Calculated properties

MgCoSi (P4122), NM calculation by r2SCAN meta-GGA → mean atomic volume 13.2 Å³ per atom
Sm2O3 (R-3c) by r2SCAN meta-GGA → mean atomic volume 15.9 Å³ per atom; vs experiment: Sm2O3 (C2/m): volume 14.97 Å³/atom (diffraction)
Ba4Sb2B2Se9 (P2/m) by r2SCAN+rVV10 → mean atomic volume 29.4 Å³ per atom
CsFeCuAs2 (P4/nmm) by r2SCAN meta-GGA → mean atomic volume 24.3 Å³ per atom
Ru3Rh2Si5 (P4/mmm) by r2SCAN meta-GGA → mean atomic volume 12.6 Å³ per atom
orthorhombic Cu2GeSe3 by r2SCAN+rVV10 → mean atomic volume 21.3 Å³ per atom; vs experiment: Cu2GeSe3 (Cc): volume 21.48 Å³/atom (293 K, diffraction)
RbLiTeO4 (P21/m) by r2SCAN+rVV10 → mean atomic volume 14.9 Å³ per atom
LuCd2NbO6 (R3) by HSE06 hybrid DFT → mean atomic volume 13.2 Å³ per atom
huntite CaMg3(CO3)4 by r2SCAN meta-GGA → mean atomic volume 10.1 Å³ per atom; vs experiment: volume 10.20 Å³/atom (diffraction)
La2MnAs2S (Cmcm) by r2SCAN meta-GGA → mean atomic volume 25.7 Å³ per atom
CuCoF6 (P21/c) by r2SCAN meta-GGA → mean atomic volume 11.5 Å³ per atom
NiFe2O4 (P-1) by r2SCAN+U → mean atomic volume 10.4 Å³ per atom